{"formula": "GeS", "sg": "P3m1", "xc": "HSE06", "calculated smallest valence-to-conduction band gap at the same k-point [eV]": 2.465, "expt.": "GeS (Pnma): smallest direct gap 1.6 eV (single crystal, room-temperature absorption)"}
{"formula": "cadmoselite (CdSe)", "case": "ε_biax = +1% in the (101̄0) plane", "xc": "LDA", "V/N [Å3/atom]": 27.8, "expt.": "unstrained CdSe (P63mc): volume 28.05 Å³/atom (diffraction)"}
{"formula": "Zr2Se3Te", "sg": "P3m1", "case": "on the lattice of Pt2Se3Te", "xc": "r2SCAN+D3(BJ)", "softest optical mode frequency at q = 0 (negative if unstable) [cm-1]": 69.05}
{"formula": "ordered RbIn₀.₅Ga₀.₅S₂", "sg": "P2/m", "xc": "PBEsol", "ΘD (elastic) [K]": 271.4}
{"formula": "LaSH", "sg": "P6̄m2", "xc": "DD-r2SCANH", "calculated band gap [eV]": 3.30}
{"formula": "In₂Al₂NAs₃", "sg": "P3m1", "case": "in the unit cell of In₂Al₂NP₃", "xc": "HSE06", "remark": "without LO-TO splitting", "highest phonon wavenumber at q = 0 (without LO–TO splitting) [cm-1]": 565}
{"formula": "MgCu₂Ga", "sg": "P4/mmm", "xc": "PBEsol", "mean density of states in a window of roughly ±0.2 eV centred on EF [states/eV per atom]": 0.271, "mean magnitude of the group velocity on the Fermi surface [10⁵ m/s]": 10.74, "Hill shear modulus [GPa]": 37.43, "Young's modulus E in the Hill approximation [GPa]": 99.64, "elastic modulus C11 [GPa]": 169.5, "elastic modulus C12 [GPa]": 38.13}
{"formula": "LaCuSnS₃", "sg": "P2₁/m", "xc": "PBEsol", "remark": "without LO-TO splitting", "highest phonon wavenumber at q = 0 (without LO–TO splitting) [cm-1]": 289}
{"formula": "SnReS₃Se", "sg": "P3m1", "xc": "vdW-DF2", "V/N [Å3/atom]": 23.8}
{"formula": "ScTl₂InCl₆", "sg": "R3", "case": "+1.5% [11̄00] uniaxial strain", "xc": "MACE-MPA-0 (machine-learned potential)", "V/N [Å3/atom]": 34.1}
{"formula": "ordered Ba₀.₅Sr₁.₅Zn", "sg": "P4mm", "xc": "SevenNet-0 (machine-learned potential)", "Hill shear modulus [GPa]": 7.64, "Young's modulus E in the Hill approximation [GPa]": 19.78, "elastic modulus C11 [GPa]": 31.23, "elastic modulus C12 [GPa]": 6.98, "elastic modulus C13 [GPa]": 9.40, "elastic modulus C33 [GPa]": 29.68}
{"formula": "TiNbZn2", "sg": "P4/mmm", "xc": "PBEsol", "resistivity ρ at 300 K [uOhm cm]": 18.4}
{"formula": "CaYCuAg", "sg": "F4̄3m", "case": "in the unit cell of CaYAuAg", "xc": "PBEsol", "resistivity ρ at 300 K [uOhm cm]": 19.2}
{"formula": "CsRb2InBr3Cl", "sg": "Pm", "case": "-0.8% biaxial strain in the (001) plane", "xc": "SevenNet-l3i5 (machine-learned potential)", "V/N [Å3/atom]": 42.1}
{"formula": "TaVNi₆", "sg": "Cmmm", "xc": "SCAN+rVV10", "V/N [Å3/atom]": 11.2}
{"formula": "CaZrPd₂", "sg": "P4/mmm", "xc": "PBEsol", "softest optical mode frequency at q = 0 (negative if unstable) [cm-1]": 93.26, "phonon-limited in-plane resistivity ρab at room temperature [uOhm cm]": 15.11, "c-axis electron-phonon resistivity at room temperature [uOhm cm]": 25.92, "electron-phonon interaction constant lambda": 0.301, "electronic mean free path ℓ at room temperature [nm]": 7.683}
{"formula": "Sr2Ta2O7", "sg": "C2/m", "xc": "HSE06", "calculated smallest valence-to-conduction band gap at the same k-point [eV]": 6.299, "expt.": "Sr2Ta2O7 (Cmcm): band gap 4.5 eV"}
{"formula": "W₂Re", "sg": "Cmmm", "xc": "HSEsol", "mean density of states in a window of roughly ±0.2 eV centred on EF [states/eV per atom]": 0.542}
{"formula": "ordered Ge₀.₂Si₀.₈C", "sg": "I4̄m2", "xc": "GFN1-xTB (tight binding)", "V/N [Å3/atom]": 11.5}
{"formula": "ordered Mg₀.₅Zn₀.₅Se", "sg": "Pna2₁", "xc": "PET-OMat-S+D3(BJ) (machine-learned potential)", "V/N [Å3/atom]": 24.3}
{"formula": "YAl₂Ge₂", "sg": "P3̄m1", "xc": "SevenNet-0 (machine-learned potential)", "V/N [Å3/atom]": 21.1, "expt.": "volume 20.52 Å³/atom (diffraction)"}
{"formula": "Hg2SiSe2S2", "sg": "P1", "xc": "r²SCAN", "static dielectric constant κ": 16.3}
{"formula": "Sb₂Se₂Te", "sg": "R3m", "case": "-1% [0001] uniaxial strain", "xc": "HSE06+D3(BJ)", "V/N [Å3/atom]": 26.8, "expt.": "unstrained Sb2Se2Te (R3m): volume 28.79 Å³/atom (diffraction)"}
{"formula": "stannite Cu₂ZnSnS₄", "xc": "PET-OMAD-S (machine-learned potential)", "Hill shear modulus [GPa]": 27.79, "Young's modulus E in the Hill approximation [GPa]": 74.35, "elastic modulus C11 [GPa]": 97.58, "elastic modulus C12 [GPa]": 66.46, "elastic modulus C13 [GPa]": 65.39, "elastic modulus C33 [GPa]": 97.40}